We ran r2SCAN on Ag2Al2TeSe3 in Fmm2 and found that its volume is 25.9 Å³/atom. We ran SevenNet-l3i5 (machine-learned potential) on Cd2Cu3Ga in P63/mmc and found that its volume is 15.4 Å³/atom. When K8CoCuP4 in P2/m is calculated with MACE-MPA-0 (machine-learned potential), the volume is 33.8 Å³/atom. When Ag₅Al in P6̄2m is calculated with PBEsol, the volume is 16.3 Å³/atom. We ran rVV10 on Ga₂Te₄Se in C2/m and found that its volume is 31.5 Å³/atom. When Ba₂GeO₄ in Ama2 is calculated with SevenNet-0 (machine-learned potential), the volume is 18.7 Å³/atom. When ordered Sr₀.₂₅Ca₀.₇₅Ag₂ in C2 is calculated with PBEsol, the volume is 22.9 Å³/atom. We ran HSE06 on LiInSi₂O₆ pyroxene and found that its volume is 11.3 Å³/atom. Experiment gives it a volume of 11.19 Å³/atom (diffraction). We ran PET-MAD-S 1.6 (machine-learned potential) on Sr₃Mg₃CdLa in I4mm and found that its volume is 34.5 Å³/atom. We ran PBEsol on TlCdCrCl₆ in P312 and found that its volume is 27.6 Å³/atom. When RhPt5 in P4/mmm is calculated with r2SCAN, the volume is 15.0 Å³/atom. We ran PET-OMat-S (machine-learned potential) on HfZr₂NbN₄ in P4/mmm and found that its volume is 11.8 Å³/atom.